Simulation summary

V2RbO5 (Pmmn, no. 59)
functional: WC
magnetic moment per atom: 0.1 μB per atom

Al4YPr (F-43m, no. 216)
functional: PBE
magnetic moment per atom: 0.4 μB per atom

MnCo3 (P4/mmm), +2% biaxial strain in the (001) plane, other dimensions held
functional: r2SCAN+rVV10
magnetic moment per atom: 2.3 μB per atom
experiment: unstrained Co0.75Mn0.25 (alloy, Fm-3m): saturation moment per atom 0.5 μB (magnetisation)

VBiTe4 (Cmmm, no. 65), pressure: 0.5 GPa
functional: PBEsol
magnetic moment per atom: 0.1 μB per atom

Mo2MnNaO8 (C2/c, no. 15)
functional: r2SCAN
magnetic moment per atom: 0.3 μB per atom

Fe2Ta4S5Se5 (Cm), spins ferromagnetic
functional: LDA
magnetic moment per atom: 0.0 μB per atom

Pt2Fe2HfMg (Imm2, no. 44), +2% biaxial strain parallel to (001), zero out-of-plane strain
functional: PBE
magnetic moment per atom: 0.8 μB per atom

Mn2SrP2 (P-3m1, no. 164)
functional: rev-vdW-DF2
magnetic moment per atom: 0.7 μB per atom

HfVO4 (P-4m2), at 20 GPa
functional: PBE
magnetic moment per atom: 0.2 μB per atom

CoCrO4 (cobalt chromate) (Pnma, no. 62)
functional: PBE
magnetic moment per atom: 0.1 μB per atom

Co6Ti7B8 (P6/m, no. 175)
functional: PBE
magnetic moment per atom: 0.0 μB per atom

Mn2ReCSn (P4/mmm, no. 123), biaxially strained by +1% in the (001) plane
functional: PW91
magnetic moment per atom: 0.6 μB per atom

CoZnMn2Ge2 (P-6m2, no. 187)
functional: r2SCAN
magnetic moment per atom: 1.2 μB per atom

OsK2Cl4Br2 (Imm2, no. 44), pressure: 2 GPa
functional: revTPSS
magnetic moment per atom: 0.2 μB per atom

Fe3SrGe4O12 (C2, no. 5)
functional: PBE+U
magnetic moment per atom: 0.2 μB per atom

MoLi3F6 (Fm-3m, no. 225), pressure: 15 GPa
functional: HSE06@PBE
magnetic moment per atom: 0.3 μB per atom

ZnCuMg2O4 (P4mm, no. 99)
functional: PBEsol
magnetic moment per atom: 0.1 μB per atom

V2SSe3, freestanding sheet, lattice fixed to that of W2SSe3
functional: r2SCAN
magnetic moment per atom: 0.3 μB per atom

V5Ca5O14 (P1, no. 1)
functional: r2SCAN
magnetic moment per atom: 0.3 μB per atom

Ni2CoFe2 (I4mm, no. 107)
functional: PBE
magnetic moment per atom: 1.1 μB per atom

Heusler AlAu2Mn
functional: PBEsol
magnetic moment per atom: 1.0 μB per atom
experiment: saturation moment per atom 1.05 μB (L2_1)

EuHgSe2 (Pmc21)
functional: PBE+U
magnetic moment per atom: 0.0 μB per atom

hcp cobalt
functional: LDA
magnetic moment per atom: 1.5 μB per atom
experiment: saturation moment per atom 1.7 μB (hcp)

NiFeH4 (Cmmm, no. 65)
functional: r2SCAN
magnetic moment per atom: 0.5 μB per atom